DFT results

| crystal | space group | case | experiment | method | remark | result |
|---|---|---|---|---|---|---|
| ilmenite-type MnSnO3 | R-3 | -1.5% biaxial strain in the (0001) plane | unstrained MnSnO3 (R-3): volume = 12.02 Å³/atom (diffraction) | PBE | - | mean atomic volume 12.2 Å³/atom |
| FeZnLaO4 | #160 | - | - | PET-OMat-S (machine-learned potential) | without LO-TO splitting | highest phonon wavenumber at q = 0 (without LO–TO splitting) 635 1/cm |
| Zn2GeSiN4 | #4 | +1% isotropic strain within the (001) plane | - | PET-MAD-S 1.6 (machine-learned potential) | - | energy relative to the unstrained structure 2.557 meV/atom; mean in-plane stress σ_∥ (positive = tensile) 3.773 GPa |
| CdHg5S6 | Pm | - | - | PET-OMat-S (machine-learned potential) | - | mean atomic volume 26.8 Å³/atom |